Calculated properties

formula	symmetry	system	method	result	observed
MoSeTe	P-6m2	-	PET-MAD-S 1.6+D3(BJ) (machine-learned potential)	arithmetic mean of the Voigt and Reuss shear moduli 29.27 GPa; E_Hill 69.68 GPa; elastic tensor component C11 140.4 GPa; elastic tensor component C12 16.36 GPa; elastic tensor component C13 11.24 GPa; elastic tensor component C33 38.98 GPa	-
Zn₅S₄Se	Cm, #8	-	MACE-MPA-0 (machine-learned potential)	arithmetic mean of the Voigt and Reuss shear moduli 30.25 GPa; E_Hill 78.99 GPa; νH 0.306; aggregate compressional wave velocity VP 5.044 km/s; polycrystalline transverse sound velocity 2.668 km/s; Debye temperature from elastic wave velocities 322.5 K	-
BiSbS₃	R3m, #160	-	LDA	arithmetic mean of the Voigt and Reuss shear moduli 30.73 GPa; E_Hill 75.94 GPa; elastic tensor component C11 110.8 GPa; elastic tensor component C12 32.07 GPa; elastic tensor component C13 29.02 GPa; elastic tensor component C33 54.67 GPa	-
Hg₂ZnS₂Se	Imm2, #44	-	Stillinger-Weber (force field)	arithmetic mean of the Voigt and Reuss shear moduli 26.46 GPa; E_Hill 70.45 GPa	-
CaTiO₃	Pm3̄m, #221	keeping the SrTiO₃ lattice	PBEsol	arithmetic mean of the Voigt and Reuss shear moduli 99.77 GPa; E_Hill 247.5 GPa; elastic tensor component C11 306.1 GPa; elastic tensor component C12 85.33 GPa; elastic tensor component C44 93.25 GPa	unstrained CaTiO3 (Pnma): shear modulus 105.5 GPa (polycrystal, pulse-echo ultrasonics)
ZrTeO4	Cmmm	-	SevenNet-l3i5 (machine-learned potential)	arithmetic mean of the Voigt and Reuss shear moduli 63.51 GPa; E_Hill 167.7 GPa; νH 0.320; aggregate compressional wave velocity VP 6.556 km/s; polycrystalline transverse sound velocity 3.374 km/s; Debye temperature from elastic wave velocities 466.4 K	-
Zn2SeS	P-4m2	-	PBEsol	arithmetic mean of the Voigt and Reuss shear moduli 31.04 GPa; E_Hill 81.30 GPa; elastic tensor component C11 120.6 GPa; elastic tensor component C12 33.76 GPa; elastic tensor component C13 58.64 GPa	-
In₃GaN₃As	Amm2, #38	-	GFN1-xTB (tight binding)	arithmetic mean of the Voigt and Reuss shear moduli 24.51 GPa; E_Hill 66.11 GPa; νH 0.349; empirically estimated Vickers hardness 3.701 GPa; aggregate compressional wave velocity VP 4.164 km/s; polycrystalline transverse sound velocity 2.006 km/s	-
L12 LaPd₃	-	-	PBEsol	arithmetic mean of the Voigt and Reuss shear moduli 53.56 GPa; E_Hill 141.4 GPa; elastic tensor component C11 193.5 GPa; elastic tensor component C12 100.1 GPa; elastic tensor component C44 58.68 GPa; νH 0.320	-
NiAl	P4/mmm, #123	keeping the TiAl lattice	EAM (force field)	arithmetic mean of the Voigt and Reuss shear moduli 8.61 GPa; E_Hill 24.26 GPa; elastic tensor component C11 67.71 GPa; elastic tensor component C12 42.00 GPa; elastic tensor component C13 36.57 GPa; elastic tensor component C33 47.79 GPa	unstrained NiAl (Pm-3m): shear modulus 76 GPa, Young's modulus 190 GPa
Al3PAsSb	Imm2	-	PET-OMat-S (machine-learned potential)	arithmetic mean of the Voigt and Reuss shear moduli 35.44 GPa; E_Hill 89.73 GPa; νH 0.266; empirically estimated Vickers hardness 5.352 GPa; aggregate compressional wave velocity VP 5.661 km/s; polycrystalline transverse sound velocity 3.198 km/s	-
Cd₆SSe₅	P3m1, #156	-	Stillinger-Weber (force field)	arithmetic mean of the Voigt and Reuss shear moduli 32.73 GPa; E_Hill 81.88 GPa; elastic tensor component C11 100.3 GPa; elastic tensor component C12 34.09 GPa; elastic tensor component C13 29.84 GPa; elastic tensor component C33 104.6 GPa	-
In₃GaSe₂S₂	R3m, #160	-	MACE-MPA-0+D3(BJ) (machine-learned potential)	arithmetic mean of the Voigt and Reuss shear moduli 18.98 GPa; E_Hill 47.60 GPa; elastic tensor component C11 77.42 GPa; elastic tensor component C12 29.85 GPa; elastic tensor component C13 10.49 GPa; elastic tensor component C33 48.36 GPa	-
In₂PSb	R3m, #160	-	PET-MAD-S 1.6 (machine-learned potential)	arithmetic mean of the Voigt and Reuss shear moduli 23.30 GPa; E_Hill 60.74 GPa; elastic tensor component C11 84.84 GPa; elastic tensor component C12 34.40 GPa; elastic tensor component C13 31.96 GPa; elastic tensor component C33 98.51 GPa	-
MoAg	R3̄m, #166	keeping the MoCu lattice	MACE-MPA-0 (machine-learned potential)	arithmetic mean of the Voigt and Reuss shear moduli 73.31 GPa; E_Hill 208.4 GPa; elastic tensor component C11 569.0 GPa; elastic tensor component C12 414.0 GPa; elastic tensor component C13 319.2 GPa; elastic tensor component C33 734.0 GPa	-
CuGaO₂	R3m, #160	-	SevenNet-l3i5 (machine-learned potential)	arithmetic mean of the Voigt and Reuss shear moduli 18.59 GPa; E_Hill 52.53 GPa; elastic tensor component C11 132.8 GPa; elastic tensor component C12 85.29 GPa; elastic tensor component C13 86.11 GPa; elastic tensor component C33 127.7 GPa	-
SrTaNO₂	C2/m, #12	-	PBEsol	arithmetic mean of the Voigt and Reuss shear moduli 111.1 GPa; E_Hill 277.5 GPa; νH 0.249; aggregate compressional wave velocity VP 6.444 km/s; polycrystalline transverse sound velocity 3.725 km/s	-
B₄N₃P	P6̄m2, #187	-	MACE-MPA-0+D3(BJ) (machine-learned potential)	arithmetic mean of the Voigt and Reuss shear moduli 57.48 GPa; E_Hill 154.0 GPa; elastic tensor component C11 675.6 GPa; elastic tensor component C12 396.9 GPa; elastic tensor component C13 -10.54 GPa; elastic tensor component C33 91.71 GPa	-
Zn₅Se₂Te₃	Cm, #8	-	MACE-MPA-0+D3(BJ) (machine-learned potential)	arithmetic mean of the Voigt and Reuss shear moduli 21.88 GPa; E_Hill 57.92 GPa	-
BiSbSeTe₂	Cm, #8	-	PET-OMat-S+D3(BJ) (machine-learned potential)	arithmetic mean of the Voigt and Reuss shear moduli 17.68 GPa; E_Hill 45.82 GPa; νH 0.296; aggregate compressional wave velocity VP 2.943 km/s; polycrystalline transverse sound velocity 1.584 km/s; Debye temperature from elastic wave velocities 167.0 K	-
rutile SnO2	P42/mnm	-	rigid-ion Morse (force field)	arithmetic mean of the Voigt and Reuss shear moduli 116.7 GPa; E_Hill 296.1 GPa; elastic tensor component C11 302.1 GPa; elastic tensor component C12 188.0 GPa; elastic tensor component C13 131.4 GPa; elastic tensor component C33 421.6 GPa	shear modulus 101.7 GPa, Young's modulus 262 GPa (single crystal, Voigt-Reuss-Hill average of ultrasonic elastic constants), C11 261.7 GPa (cassiterite (rutile structure), 298 K), C12 177.2 GPa (single crystal), C13 155.5 GPa (cassiterite (rutile structure), 298 K), C33 449.6 GPa (single crystal)
Ga₂AlAs₂Sb	P3m1, #156	-	r2SCAN	arithmetic mean of the Voigt and Reuss shear moduli 41.18 GPa; E_Hill 102.2 GPa; elastic tensor component C11 127.6 GPa; elastic tensor component C12 38.62 GPa; elastic tensor component C13 30.56 GPa	-
GaAl3Sb4	P-4m2	-	PET-MAD-S 1.6 (machine-learned potential)	arithmetic mean of the Voigt and Reuss shear moduli 26.66 GPa; E_Hill 68.04 GPa; elastic tensor component C11 92.18 GPa; elastic tensor component C12 20.96 GPa; elastic tensor component C13 38.68 GPa; elastic tensor component C33 74.12 GPa	-
Rb₂Cs₂PBr	R3̄m, #166	keeping the Rb₂Cs₂PCl lattice	PBE	arithmetic mean of the Voigt and Reuss shear moduli 4.24 GPa; E_Hill 11.15 GPa; elastic tensor component C11 18.54 GPa; elastic tensor component C12 9.09 GPa; elastic tensor component C13 7.14 GPa; elastic tensor component C33 11.04 GPa	-
LuAl₃O₆	R3, #146	-	MACE-MPA-0 (machine-learned potential)	arithmetic mean of the Voigt and Reuss shear moduli 101.2 GPa; E_Hill 258.2 GPa; elastic tensor component C11 368.8 GPa; elastic tensor component C12 161.2 GPa; elastic tensor component C13 97.54 GPa; elastic tensor component C33 303.0 GPa	-
SiGe	P3̄m1, #164	-	Tersoff (force field)	arithmetic mean of the Voigt and Reuss shear moduli 56.35 GPa; E_Hill 138.8 GPa; elastic tensor component C11 166.4 GPa; elastic tensor component C12 52.44 GPa; elastic tensor component C13 39.87 GPa; elastic tensor component C33 178.8 GPa	-
Ga₂AsBi	P3m1, #156	-	PBEsol	arithmetic mean of the Voigt and Reuss shear moduli 25.95 GPa; E_Hill 66.86 GPa; elastic tensor component C11 87.77 GPa; elastic tensor component C12 41.34 GPa; elastic tensor component C13 25.56 GPa; elastic tensor component C33 113.6 GPa	-
Ba₂ZrSnO₆	P4/mmm, #123	-	rigid-ion Morse (force field)	arithmetic mean of the Voigt and Reuss shear moduli 99.10 GPa; E_Hill 248.2 GPa; elastic tensor component C11 324.9 GPa; elastic tensor component C12 88.79 GPa; elastic tensor component C13 90.36 GPa; elastic tensor component C33 315.0 GPa	-
MgBe₄Au₃	R3, #146	-	MACE-MPA-0 (machine-learned potential)	arithmetic mean of the Voigt and Reuss shear moduli 27.59 GPa; E_Hill 77.32 GPa; elastic tensor component C11 172.1 GPa; elastic tensor component C12 125.5 GPa; elastic tensor component C13 101.6 GPa; elastic tensor component C33 172.2 GPa	-
HfNb3O8	Pmmm	-	MACE-MPA-0 (machine-learned potential)	arithmetic mean of the Voigt and Reuss shear moduli 71.64 GPa; E_Hill 193.7 GPa; νH 0.352; aggregate compressional wave velocity VP 6.933 km/s; polycrystalline transverse sound velocity 3.316 km/s; Debye temperature from elastic wave velocities 479.3 K	-
CsLiTa₂O₆	Fm3̄m, #225	-	PBE	arithmetic mean of the Voigt and Reuss shear moduli 115.5 GPa; E_Hill 287.0 GPa	-
Al₄TeSe₂S	P3, #143	-	MACE-MPA-0+D3(BJ) (machine-learned potential)	arithmetic mean of the Voigt and Reuss shear moduli 18.28 GPa; E_Hill 46.30 GPa; maximum zone-centre vibrational frequency of the computational cell 426.5 1/cm; relative energy E_rel (reference: P3m1 ordering) -27.45 meV per atom	-